Calculated properties

Calculations on orthorhombic ordered Cd0.5Zn0.5S0.75Se0.25 [No. 35] with r2SCAN0 yield a computed band gap of 3.2 eV. With HSE06+D3(BJ), we obtain for monoclinic InSiTe2S [No. 5] (pressure: 1 GPa) a computed band gap of 0.9 eV. With HSE06 hybrid DFT, we obtain for orthorhombic Na3InP2 [No. 72] (-3% biaxial (001) strain at constant perpendicular cell length) a computed band gap of 1.7 eV. Experiment gives unstrained Na3InP2 (P21/c) a band gap of 1.37 eV (powder, UV-Vis reflectance). With PBEsol+D3, we obtain for Cd2SnGeAs4 [I-4] a computed band gap of 0.0 eV. With HSE06 hybrid DFT, we obtain for Sc2AsTe [R3m] a computed band gap of 0.0 eV. Calculations on trigonal In6NP2As3 [No. 156] (-1% isotropic strain within the (0001) plane) with HSE06 hybrid DFT yield a computed band gap of 0.0 eV. Calculations on cubic HfPtCu4 [No. 216] with sX-LDA yield a computed band gap of 0.0 eV. With DFT (PBEsol), we obtain for hexagonal lithium peroxide (+0.8% isotropic strain within the (0001) plane) a computed band gap of 2.1 eV. As measured, unstrained LiO (P63/mmc) has an optical gap of 3.0 eV (powder, 295 K, UV/Vis diffuse reflectance).